Simulation summary

[DFT-HSE06] orthorhombic Lu2W3O12: heat of formation = -2.7 eV/atom
[DFT-HSE06] monoclinic double perovskite Sr2YNbO6: calculated E_gap = 4.9 eV; vs measured: band gap 3.9 eV (powder, diffuse reflectance)